{"compound": "Rh8La3Sr", "space_group": "R3m", "system": "neutral La vacancy defect (next to 1 La, 12 Rh and 3 Sr), periodic cell with 36 atoms", "method": "HISS", "density of states within about 0.4 eV of the Fermi level [states/eV per atom]": 0.468}
{"compound": "PdNiGe2", "space_group": "Pmn21", "method": "LDA", "remark": "doubtful: it includes the strain energy of another functional's geometry", "energy of mixing from NiGe and PdGe in the Pnma structure [meV/atom]": 51.53}
{"compound": "GaPt2La(11-20) slab", "space_group": "P63/mmc", "system": "slab thickness = 10.9 Å", "method": "BEEF-vdW", "work function [eV]": 3.9}
{"compound": "Al3ZnCu4", "space_group": "Pmma", "system": "neutral Cu vacancy defect (site 1 of 2), periodic cell with 32 atoms", "method": "GGA-PBEsol", "density of states within about 0.4 eV of the Fermi level [states/eV per atom]": 0.229}
{"compound": "SnPb4SSe4(110) slab", "space_group": "I4/m", "system": "slab thickness = 13.5 Å", "method": "GGA-PBEsol", "electron affinity [eV]": 3.8}
{"compound": "Ca5Se4Te", "space_group": "I4/m", "system": "neutral interstitial Se, periodic cell with 30 atoms", "method": "HSE", "calculated widest gap near the Fermi level [eV]": 2.972, "calculated gap between filled and empty levels [eV]": 2.972}
{"compound": "In2Sc3YN6", "space_group": "Pm", "method": "GGA-PBEsol", "calculated widest gap near the Fermi level [eV]": 1.161, "calculated gap between filled and empty levels [eV]": 1.161}
{"compound": "orthorhombic perovskite BTO", "method": "GGA-PBEsol", "lattice constant a [Å]": 3.950, "lattice constant b [Å]": 5.657, "lattice constant c [Å]": 5.678, "expt.": "a = 3.981, b = 5.671, c = 5.69 Å (diffraction, on the paper's own axes)"}
{"compound": "FeHfGe", "space_group": "I4/mmm", "method": "r²SCAN", "calculated band gap [eV]": 0.0}
{"compound": "Ir (iridium)", "system": "(311)-oriented surface, slab thickness = 6.9 Å", "method": "LDA", "calculated band gap [eV]": 0.0, "expt.": "bulk Ir (Fm-3m): band gap = 0 eV (a metal, no gap)"}
{"compound": "PdBa4P2", "space_group": "I-42d", "system": "Ir substitutional on Pd, 1/4 substitution", "method": "r²SCAN", "remark": "doubtful", "substitution energy [eV]": 1.9}
{"compound": "Ni7PdFe4", "space_group": "Cmmm", "method": "PBEsol+DMFT", "largest lasting moment of a d shell in the paramagnet [μB]": 2.158, "largest instantaneous moment of a d shell [μB]": 2.543}
{"compound": "BiAg2SbF8", "space_group": "I4/mmm", "method": "SCAN", "remark": "doubtful: it includes the strain energy of another functional's geometry", "energy of mixing from AgBiF4 and AgSbF4 in the P4/mmm structure [meV/atom]": 0.387}
{"compound": "MoHfAs(10-10) slab", "space_group": "P-62m", "system": "slab thickness = 6.1 Å", "method": "HSE", "work function [eV]": 3.9}
{"compound": "W2Ba3O9", "space_group": "R-3c", "method": "r2SCANh", "calculated widest gap near the Fermi level [eV]": 4.875, "calculated gap between filled and empty levels [eV]": 4.875}
{"compound": "NiCo4(001) slab", "space_group": "Immm", "system": "slab thickness = 12.2 Å", "method": "HSE", "magnetic moment [μB/atom]": 1.7}
{"compound": "Sc3HfSn2C2", "space_group": "P3m1", "system": "neutral Sc vacancy (site 3 of 3), 32-atom cell, from the pure elements", "method": "HSE", "remark": "doubtful: it includes the strain energy of another functional's geometry", "formation energy [eV]": 5.3}
{"compound": "Al3Ag4(001) slab", "space_group": "C2/m", "system": "slab thickness = 13.0 Å", "method": "PET-OMat-S (machine-learned potential)", "surface energy [J/m2]": 0.8}
{"compound": "CrNb2Ti8Sb5", "space_group": "C2", "system": "Bi substitutional on Sb (next to 2 Nb and 8 Ti), 1/10 substitution", "method": "HSE12", "density of states within about 0.4 eV of the Fermi level [states/eV per atom]": 0.478}
{"compound": "Al2GaN2As", "space_group": "P3m1", "system": "Hg substitutional on Al (site 3 of 4), 1/16 substitution", "method": "r²SCAN", "density of states within about 0.4 eV of the Fermi level [states/eV per atom]": 0.066}
{"compound": "Zn7V", "space_group": "Fm-3m", "system": "neutral Zn vacancy defect (next to 12 Zn), periodic cell with 32 atoms", "method": "GGA-PBEsol", "density of states within about 0.4 eV of the Fermi level [states/eV per atom]": 0.519, "spin polarisation near the Fermi level [%]": -3.87}
{"compound": "SnGe11", "space_group": "C2", "method": "r²SCAN", "calculated widest gap near the Fermi level [eV]": 0.415, "calculated gap between filled and empty levels [eV]": 0.415}
{"compound": "W4C3", "space_group": "I4/mmm", "system": "neutral C vacancy defect (site 2 of 2), carbon-rich, 35 atoms/cell", "method": "r²SCAN", "formation energy [eV]": -0.5}
{"compound": "Sn4Tl4Ca4Li3Na", "space_group": "P-43m", "method": "r2SCAN+D3(BJ)-ATM", "formation energy [eV/atom]": -0.5}